Simulation summary

At the DFT-LDA level, Hf$_{3}$PtS$_{8}$ (No. 10) shows an electron band mass of 0.66 m_0.
At the TPSS level, TaTi3Si4 (Pmmm) (remark: doubtful: it includes the strain energy of another functional's geometry) shows an E$_{form}$ of -0.5 eV atom⁻¹.
At the r2SCAN meta-GGA level, GeHf5N8 (F-43m) shows a calculated energy gap of 1.2 eV.
According to TPSS, ordered Sn$_{0.75}$Si$_{0.25}$ (No. 156) has an E$_{form}$ of 0.1 eV atom⁻¹.
At the DFT (PBEsol) level, CoPd (No. 194) shows a density of states within about 0.2 eV of the Fermi energy of 1.031 states/eV per atom, an avg. Fermi velocity v$_{F}$ of 3.287 10⁵ m/s, a degree of spin polarisation around E$_{F}$ of -73.98 % and a maximum local spin moment of 1.907 Bohr magnetons. In the lab, Co0.5Pd0.5 (alloy, Fm-3m) shows an ordered moment of 1.97 μB (for Co, magnetic diffuse neutron scattering).
At the DFT (PBEsol) level, SiC (No. 156) (biaxially strained by +2.4% in the (10-10) plane, cell otherwise fixed) shows an average distance from each atom to its closest neighbor of 1.901 angstrom, a minimum first-shell coordination distance d$_{min}$ of C of 1.899 angstrom and a maximum first-shell bond length around carbon of 1.934 angstrom.
At the DFT (PBE) level, Cu$_{4}$In (No. 187) shows a volume per atom of 14 Å3/atom.
According to DFT (PBEsol), Mg3Zn2O5 (R-3m) (-1% uniaxial strain along [1-100]) has a mean transverse strain ε$_{trans}$ of 0.250 %.
At the GW (G0W0@PBE) level, CsPbBrCl$_{2}$ (No. 123) shows a calculated energy gap of 2.7 eV. In experiments on CsPbBrCl2 (alloy, Pnma), the band gap is 2.88 eV.
At the PET-OMat-S (machine-learned potential) level, BaSrMgReO$_{6}$ (No. 216) shows an incompressibility of 128 GPa.
According to PBE+D3(BJ), TiMo$_{3}$Se$_{4}$Te$_{4}$ (No. 156) (under biaxial strain of +2% in the (0001) plane) has an ε$_{⊥}$ (normal to the (0001) plane) of -1.068 %.
At the DFT (PBEsol) level, NiFe (No. 166) shows a net spin moment of 1.6 μ_B/atom. Experimentally, Fe0.5Ni0.5 (alloy, Fm-3m) has a saturation moment per atom of 1.69 μB (experimental value quoted from Swartzendruber et al.).